| Compound | Symmetry | System | Method | Remark | Result | experimental value |
|---|---|---|---|---|---|---|
| SiGe2C | P-4m2, No. 115 | +1.5% [100] uniaxial strain | GFN1-xTB (tight binding) | - | mean density of states in a window of roughly ±0.2 eV centred on E_F 0.095 states/eV per atom; strain energy E_s 1.419 meV per atom; uniaxial tensile stress (negative in compression) 1.673 GPa | - |
| Sr2Ag2CTe | P-6m2, No. 187 | - | PBEsol | - | atomic volume 23.9 Å^3/atom | - |
| NbWAl6 | P4/mmm | - | PBEsol | - | second-order elastic constant C33 285.8 GPa; second-order elastic constant C44 107.2 GPa; ν_VRH 0.236; polycrystalline longitudinal elastic wave velocity v_l 6.660 km s⁻¹; polycrystalline transverse sound velocity 3.914 km s⁻¹; Debye temperature Θ_D from the average sound velocity 520.8 K | - |
| In2BSb3 | Imm2, No. 44 | - | PBE+D3 | - | calculated band gap 0.00 eV | - |
| Co2PdNi2 | R-3m, No. 166 | 10 GPa | PBE | - | net magnetic moment μ 0.99 Bohr magnetons per atom | - |
| La2MoN2O2 | P-6m2, No. 187 | 6 GPa | PBEsol | doubtful | spin polarization around the Fermi energy -12.67 % | - |
| Ga4SeS3 | - | sheet, +1.6% uniaxial strain in its plane, at right angles to a shortest lattice vector, other dimensions held | LDA | - | average electron effective mass 0.19 mₑ | - |
| wurtzite GaP | - | shear strain of +5.4% between the [0001] and [11-20] directions | GW (G0W0@PBEsol) | - | calculated min. direct gap 2.014 eV | GaP (P63mc): band gap 2.19 eV (nanostructure, film, 10 K, photoluminescence excitation) |
| zincblende GaN | - | - | GFN1-xTB (tight binding) | without LO-TO splitting | ω_max(Γ) 409 cm^-1 | highest zone-centre phonon 552 cm⁻¹ |
| ScB6N7 | Fmm2, No. 42 | same cell size and shape as AlB6N7 | LDA | - | calculated min. direct gap 2.058 eV | - |
| CdTiH3F3 | Pmmm, No. 47 | - | PBEsol | - | atomic volume 15.0 Å^3/atom | - |
| Ba2SrSn3O9 | Cmmm, No. 65 | same cell size and shape as Ba2SrTi3O9 | PBEsol | - | calculated band gap 2.56 eV | - |
| MnFe2Co2Ni7 | Pmmm | - | PET-OMat-S (machine-learned potential) | - | atomic volume 11.1 Å^3/atom | - |
| TiCuSn | P6_3mc, No. 186 | - | PBEsol | - | D_calc 7.778 g/cm^3; average nearest-neighbor distance 2.627 angstrom; unit-cell parameter a 4.356 angstrom; unit-cell parameter c 5.980 angstrom; mean distance d_avg of the 14 nearest atoms from the Ti site 2.937 angstrom | a = 4.397, c = 6.017 Å (powder) |
| Ti7NbC4 | R3m, No. 160 | under biaxial strain of +2.4% in the (10-10) plane | PET-MAD-S 1.6 (machine-learned potential) | - | atomic volume 13.7 Å^3/atom | - |
| Pb4SnSe5 | I4/mmm, No. 139 | under biaxial strain of +1% in the (001) plane | PET-OMAD-S (machine-learned potential) | - | atomic volume 28.6 Å^3/atom | - |
| Hg4SSe3 | P3m1 | - | PBEsol | - | lowest ω_opt(Γ) (< 0 if imaginary) 19.70 cm^-1 | - |
| 3R-WSe2 | - | - | GFN1-xTB (tight binding) | doubtful: it relaxed to a cell whose proportions differ from the given one's by over 8% | modulus of rigidity (Hill average) 39.50 GPa; E_VRH 95.31 GPa; second-order elastic constant C11 183.6 GPa; second-order elastic constant C12 25.09 GPa; second-order elastic constant C13 13.95 GPa | WSe2 (P63/mmc): Young's modulus 258.6 GPa (monolayer) |
| HfIrSi | P-62m | - | r2SCAN | - | mean density of states in a window of roughly ±0.2 eV centred on E_F 0.404 states/eV per atom | - |
| PbSeO3 | - | sheet, +3% biaxial strain in its plane | PBE0@PBE | - | E_vac − E_CBM 1.71 eV | - |
| PtCu5 | C2/m | - | PBEsol | - | heat of formation -0.06 eV per atom | - |
| PbSi2C3 | P6_3mc, No. 186 | under biaxial strain of +3% in the (11-20) plane | HSE06@PBE | - | calculated min. direct gap 1.342 eV | - |
| V2S3Se | P3m1, No. 156 | same cell size and shape as Hf2S3Se | vdW-DF-C09 | doubtful | mean density of states in a window of roughly ±0.2 eV centred on E_F 0.500 states/eV per atom; spin polarization around the Fermi energy 23.33 % | - |
| RbAlPBr | Cc | +1.5% biaxial strain in the (100) plane, other dimensions held | PBE+D3(BJ) | - | hole eff. mass (directional harmonic avg.) 2.169 mₑ; strain energy E_s 1.668 meV per atom; mean in-plane stress (negative in compression) 0.594 GPa | - |
| Mg5ZnO6 | P2/m, No. 10 | -3.6% [001] uniaxial strain | PBE+D3 | - | uniaxial tensile stress (negative in compression) -10.98 GPa | - |
| Ga2Al2AsSb3 | R3m, No. 160 | [0001] axis strained by -2.25%, remaining dimensions unchanged | LDA | - | hole eff. mass (directional harmonic avg.) 0.121 mₑ; strain energy E_s 5.169 meV per atom; uniaxial tensile stress (negative in compression) -2.807 GPa | - |
| W4Mn2B | Fd-3m, No. 227 | - | PBE | - | atomic volume 13.5 Å^3/atom | - |
| TiZrN2 | P4/mmm, No. 123 | 8 GPa | PBEsol | - | atomic volume 10.4 Å^3/atom | - |
| Si3C | R3m | at 15 GPa | PBEsol | - | atomic volume 12.7 Å^3/atom | - |
| NiAuSn8 | C222 | +1% biaxial strain in the (001) plane | PBEsol | - | unit-cell parameter a 6.464 angstrom; unit-cell parameter b 11.54 angstrom; unit-cell parameter c 6.388 angstrom; D_calc 8.400 g/cm^3; average nearest-neighbor distance 2.720 angstrom; minimum first-shell coordination distance d_min of Au 2.860 angstrom | - |
| Al3B5N8 | Pmm2, No. 25 | 2 GPa | LDA | - | average electron effective mass 0.80 mₑ | - |
| Sn2HgN2 | P4mm, No. 99 | - | PET-OMAD-S (machine-learned potential) | - | lowest ω_opt(Γ) (< 0 if imaginary) -38.82 cm^-1 | - |